PBEsol predicts that LiY2RuO6 in C2/m (at 5 GPa) has a volume of 10.7 Å³ per atom.

r2SCAN gives Ni7Ge2Si2 in P3m1 (at 6 GPa) a volume of 11.4 Å³ per atom.

PET-OMat-S (machine-learned potential) gives Zr2TaCu3 in P4/mmm a volume of 16.6 Å³ per atom.

PBEsol+D3(BJ) gives Cd2InSbO6 in R3 a volume of 12.6 Å³ per atom.

SevenNet-l3i5 (machine-learned potential) predicts that LiLa2RuO6 in C2/m (-2.4% biaxial strain in the (001) plane) has a volume of 12.2 Å³ per atom. Measurements on unstrained LiLa2RuO6 (P21/c) find a volume of 12.20 Å³/atom (diffraction).

PET-OMAD-S (machine-learned potential) predicts that Ta2NbW2Mo4 in C2/m has a volume of 16.1 Å³ per atom.

r²SCAN-L predicts that AgSc2CSn in P4/mmm has a volume of 18.1 Å³ per atom.

r2SCAN gives Sr3Rh7Cu2 in R-3m (at 2.5 GPa) a volume of 17.4 Å³ per atom.

SOGGA gives HgCd3Se2Te2 in R3m a volume of 30.9 Å³ per atom.

PET-OMat-S (machine-learned potential) predicts that SnSi2 in P6/mmm (remark: doubtful: it relaxed to a cell whose proportions differ from the given one's by over 8%) has a volume of 20.9 Å³ per atom.

optPBE-vdW predicts that Ta2N in P-31m (+2.4% uniaxial strain along [1-100]) has a volume of 13.7 Å³ per atom.

TM predicts that InAl5As4P2 in P3m1 (at 6 GPa) has a volume of 21.2 Å³ per atom.